{"compound": "vacancy-ordered double perovskite Cs2MoCl6", "space_group": "Fm-3m", "method": "PBE", "bulk elastic modulus [GPa]": 9}
{"compound": "TaAg", "space_group": "Cmmm", "method": "MACE-MPA-0 (machine-learned potential)", "GH [GPa]": 30.32, "isotropic Young's modulus in the Voigt–Reuss–Hill (VRH) scheme [GPa]": 84.52}
{"compound": "YScAuGa", "space_group": "P-42m", "method": "PET-OMAD-S (machine-learned potential)", "V/N [Å³/atom]": 20.5}
{"compound": "Zr4Mo5Fe3", "space_group": "C2/m", "method": "EAM (force field)", "remark": "without LO-TO splitting", "highest optical phonon frequency at Γ [cm^-1]": 336}
{"compound": "Zn3SeTe2", "space_group": "I-4m2", "method": "PBE0@PBE", "theoretical lowest direct band-gap energy E_dir [eV]": 2.691}
{"compound": "PtNiCu2", "space_group": "C2/m", "system": "under 4.5 GPa", "method": "EAM (force field)", "remark": "without LO-TO splitting", "highest optical phonon frequency at Γ [cm^-1]": 299}
{"compound": "ZrVC2", "space_group": "R-3m", "method": "WC", "V/N [Å³/atom]": 10.7}
{"compound": "InGaAl2O6", "space_group": "R3", "system": "(0001)-plane biaxial strain: -0.8%", "method": "MACE-MPA-0+D3(BJ) (machine-learned potential)", "strain energy Es [meV/atom]": 1.846, "mean in-plane stress (negative in compression) [GPa]": -3.822}
{"compound": "Al2PAs", "space_group": "R3m", "system": "+1.5% biaxial strain in the (0001) plane", "method": "GFN1-xTB (tight binding)", "V/N [Å³/atom]": 21.9}
{"compound": "Pb2SnTiO6", "space_group": "R3m", "method": "PBE", "theoretical Eg [eV]": 2.56}
{"compound": "ScBa2BiO6", "space_group": "Fm-3m", "system": "P4/mmm order with 100% unlike pairs", "method": "r2SCAN", "remark": "doubtful", "hole conductivity effective mass (directional harmonic mean) [m0]": 1.195}
{"compound": "Ga4AlAs5", "space_group": "R3m", "method": "optB88-vdW", "E_form [eV/atom]": -0.39}
{"compound": "Ir2Ni2SiGe3", "space_group": "Pm", "method": "r2SCAN", "theoretical Eg [eV]": 0.00}
{"compound": "rutile-type CoF2", "system": "(001)-plane biaxial strain: -1.6%", "method": "PBEsol", "remark": "doubtful", "softest optical mode frequency at q = 0 (negative if unstable) [cm^-1]": 64.70}
{"compound": "Cd2HgZn3Se6", "space_group": "P3m1", "method": "PBEsol", "unit-cell parameter a [Å]": 4.135, "c lattice constant [Å]": 20.57, "crystallographic density Dx [g/cm3]": 5.972, "mean NN distance [Å]": 2.517}
{"compound": "GeSSe", "space_group": "P3m1", "method": "r2SCAN", "remark": "doubtful: the gap is so narrow that the bands may be inverted", "hole conductivity effective mass (directional harmonic mean) [m0]": 0.534}
{"compound": "AgAl", "space_group": "R-3m", "system": "-1% [1-100] uniaxial strain", "method": "PW91", "N(E) within ~0.2 eV of EF [states/eV per atom]": 0.345}
{"compound": "Mn5In3O14", "space_group": "P31m", "method": "PBE+U", "V/N [Å³/atom]": 14.0}
{"compound": "TiPS3", "space_group": "R-3", "method": "r2SCAN", "magnetization M [Bohr magnetons per atom]": 0.20}
{"compound": "hexagonal-diamond Ge", "space_group": "P63/mmc", "method": "GFN1-xTB (tight binding)", "remark": "without LO-TO splitting", "highest optical phonon frequency at Γ [cm^-1]": 230, "measured": "highest zone-centre phonon = 299 cm⁻¹ (4-layer polytype, powder, Raman)"}
{"compound": "LiMg4As3", "space_group": "P-6m2", "method": "revPBE", "E_form [eV/atom]": -0.38}
{"compound": "ordered W0.5Mo0.5O3", "space_group": "P4/mmm", "method": "PBEsol", "V/N [Å³/atom]": 13.6}
{"compound": "ordered Mg0.25Zn0.75O", "space_group": "Cc", "system": "(001)-plane biaxial strain: -2%", "method": "PBEsol", "theoretical lowest direct band-gap energy E_dir [eV]": 1.251, "measured": "Mg0.25Zn0.75O (alloy, wurtzite, P63mc): band gap = 3.8 eV (film, 300 K, optical absorption)"}
{"compound": "Pt2Co2SiPd3", "space_group": "Pm", "method": "PET-OMat-S (machine-learned potential)", "E_form [eV/atom]": -0.13}